Simulation summary

InAgSr2O4 [P4/mmm] by GGA-PBE (remark: without LO-TO splitting) → highest optical phonon frequency at Γ 716 cm⁻¹
wurtzite gallium arsenide, -0.75% axial strain in the [0001] direction by MACE-MPA-0+D3(BJ) (machine-learned potential) (remark: without LO-TO splitting) → highest optical phonon frequency at Γ 257 cm⁻¹ [measured: GaAs (P63mc): highest zone-centre phonon 267 cm⁻¹ (nanostructure, Raman scattering at room temperature)]
PbSn [R-3m], +3% biaxial strain in the (10-10) plane, other dimensions held by MACE-MPA-0 (machine-learned potential) (remark: without LO-TO splitting) → highest optical phonon frequency at Γ 59 cm⁻¹
ScYAl2O6 [I-42m] by SevenNet-0+D3(BJ) (machine-learned potential) (remark: without LO-TO splitting) → highest optical phonon frequency at Γ 824 cm⁻¹
aluminum nitride (AlN) [P63/mmc] by rVV10 (remark: without LO-TO splitting) → highest optical phonon frequency at Γ 849 cm⁻¹ [measured: AlN (F-43m): highest zone-centre phonon 646 cm⁻¹ (film, infrared spectroscopic ellipsometry)]
RhP4 [Immm] by DFT-LDA (remark: without LO-TO splitting) → highest optical phonon frequency at Γ 297 cm⁻¹
germanium diselenide (GeSe2) [I-42d], [001] axis strained by +4.5%, remaining dimensions unchanged by GGA-PBE (remark: without LO-TO splitting) → highest optical phonon frequency at Γ 275 cm⁻¹
PtNaGe3 [I4mm] by PET-OMat-S (machine-learned potential) (remark: without LO-TO splitting) → highest optical phonon frequency at Γ 205 cm⁻¹
SnSi5 [P3m1], +1.2% (0001) biaxial strain by DFT-LDA (remark: without LO-TO splitting) → highest optical phonon frequency at Γ 492 cm⁻¹
WSeTe [P-3m1], ε_biax = +2% in the (0001) plane, all other strains zero by r²SCAN+D3(BJ) (remark: without LO-TO splitting) → highest optical phonon frequency at Γ 278 cm⁻¹
CuLaNCl [R3m], at a pressure of 6 GPa by GGA-PBE (remark: without LO-TO splitting) → highest optical phonon frequency at Γ 678 cm⁻¹
SrPtSb [P-6m2], +1.5% biaxial strain in the (0001) plane, other dimensions held by GGA-PBE (remark: without LO-TO splitting) → highest optical phonon frequency at Γ 164 cm⁻¹
Sr2MgMoO6 [I4/m] by PET-OMat-S (machine-learned potential) (remark: without LO-TO splitting) → highest optical phonon frequency at Γ 775 cm⁻¹
calcium sulfate (CaSO4) [F-43m], [111] axis strained by +2%, remaining dimensions unchanged by r²SCAN (remark: without LO-TO splitting) → highest optical phonon frequency at Γ 1113 cm⁻¹ [measured: unstrained CaSO4 (Cmcm): highest zone-centre phonon 1160 cm⁻¹ (Raman)]
B2 NiAl [Pm-3m], +1.5% (111) biaxial strain by PET-MAD-S 1.6 (machine-learned potential) (remark: without LO-TO splitting) → highest optical phonon frequency at Γ 307 cm⁻¹
Sn2Si3Ge5 [Imm2] by SevenNet-0 (machine-learned potential) (remark: without LO-TO splitting) → highest optical phonon frequency at Γ 337 cm⁻¹